First-principles data

compound  space group  case  theory  result  measured
wolframite indium tantalate  P2/c, #13  -1% (010) biaxial strain  DD-RSH-CAM  optical absorption threshold at 10 per micron 6.816 eV; optical reflectance for 589 nm light 10.81 %; real part of the complex refractive index at 589 nm 1.980; extinction coefficient at 589 nm 0.000; real part of the complex refractive index at 193 nm 2.519; extinction coefficient at 193 nm 0.001  -
CoFe8Pt3 intermetallic  P2/m, #10  -  SevenNet-0 (machine-learned potential)  formation energy from the elements -0.12 eV/atom  -
BC8 silicon  -  -  r2SCAN  lattice constant a 6.648 Å; ρ_calc 2.540 g/cc; mean nearest-neighbour (NN) spacing 2.319 Å; distance from silicon to the closest atom in its first coordination shell 2.319 Å; longest Si–X distance (X = first-shell neighbor) 2.394 Å  a = 6.636 Å (powder), density 2.559 g/cm³ (Si-III (gamma), cubic, metastable, after pressure release)
Zn3Cd2S2Te3  Cm  -  SCAN  hole effective mass m_h* harmonically averaged over directions 0.385 m_0  -